* Na₂C₂O₄N₈·3H₂O [#5]: HSE06 computed band gap 2.91 eV
* chalcopyrite InAgTe₂: HSE06 computed band gap 0.99 eV [measured: band gap 1.03 eV]
* InLa₄Cl₅ [#12]: HSE06 computed band gap 0.00 eV
* InAu₈Ag₃ [#10]: r2SCAN computed band gap 0.00 eV
* MnC6O2N6H8 [C2/m]: HSE06 computed band gap 5.13 eV
* Tl2AlF5 [Cmcm]: GW (G0W0 from r2SCAN) computed band gap 6.94 eV
* PtSeCl [P42/mmc]: HSE06 computed band gap 0.00 eV
* PdCs₂Br₄ [#123]: HSE06 computed band gap 2.82 eV
* PbAgF₄ [#140]: HSE06 computed band gap 2.06 eV
* Ba7Sc7F34 [C2/m]: r2SCAN computed band gap 0.14 eV
* Ti₆Sb₂N [#164]: r2SCAN computed band gap 0.00 eV
* ZnTa2O6 [P42/mnm]: HSE06 computed band gap 4.51 eV [measured: ZnTa2O6 (Pbcn): band gap 4.36 eV]
* Ba2HoInS5 [Cmc21]: HSE06 (remark: 4f levels left out) computed band gap 2.73 eV
* K₃MoP₂O₈ [#164]: HSE06 computed band gap 3.61 eV
* Y4MgCu [F-43m]: r2SCAN computed band gap 0.00 eV
* CuHgMnSnSe4 [I-4]: HSE06 computed band gap 0.44 eV